Simulation summary

According to GGA-PBEsol, HfTi₂Zn₃ [P3̄m1] (remark: without LO-TO splitting) has a top zone-centre optical mode of 261 cm^-1. According to GGA-PBEsol, ordered Si₁.₅Ge₀.₅C₃ [Cm] (remark: without LO-TO splitting) has a top zone-centre optical mode of 948 cm^-1. According to PET-OMAD-S (machine-learned potential), VTa₄NbC₆ [P3̄m1] (remark: without LO-TO splitting) has a top zone-centre optical mode of 692 cm^-1. According to DFT-LDA, Ti₂N₂O [I4/mmm] (remark: without LO-TO splitting) has a top zone-centre optical mode of 799 cm^-1. At the GGA-PBEsol level, Zn₃Te₂Cl₂ [I2₁3] (remark: without LO-TO splitting) shows a top zone-centre optical mode of 244 cm^-1. At the GGA-PBEsol level, La2S3 [Fddd] (remark: without LO-TO splitting) shows a top zone-centre optical mode of 286 cm^-1. According to PET-OMat-S (machine-learned potential), Zr₂Ru₃Si [R3̄m] (remark: without LO-TO splitting) has a top zone-centre optical mode of 418 cm^-1. When ZnSe (zinc blende, F-43m) is measured, the highest zone-centre phonon is 205 cm⁻¹ (powder, 300 K, Raman scattering). According to GGA-PBEsol, ZnSe [P63mc] (remark: without LO-TO splitting) has a top zone-centre optical mode of 245 cm^-1.